Lattice constant a, by material and method

### Nd2NiO4 (I4/mmm)
| source | value | notes |
|---|---|---|
| DFT (PBEsol) | 3.828 Å | calculated |
| DFT (PBE) | 3.885 Å | calculated |
| expt. | 3.854 Å | diffraction |
| expt. | 3.81 Å | K2MgF4 type |

### spinel NiCo2S4
| source | value | notes |
|---|---|---|
| DFT (PBEsol) | 9.196 Å | calculated |
| r2SCAN meta-GGA | 9.294 Å | calculated |
| expt. | 9.392 Å | powder |

### zinc-blende CdS (F-43m)
| source | value | notes |
|---|---|---|
| HSE06 hybrid DFT | 5.886 Å | calculated |
| r2SCAN meta-GGA | 5.883 Å | calculated |
| PBE0 | 5.882 Å | calculated |
| DFT-LDA | 5.773 Å | calculated |
| DFT (PBE) | 5.932 Å | calculated |
| expt. | 5.82 Å | cubic, X-ray diffraction |
| expt. | 5.83 Å | cF8 |
| expt. | 5.832 Å | X-ray diffraction |
| expt. | 5.818 Å | - |

### Cs2RuF6 (P-3m1)
| source | value | notes |
|---|---|---|
| DFT (PBEsol) | 6.168 Å | calculated |
| expt. | 6.23 Å | hexagonal, X-ray powder diffraction |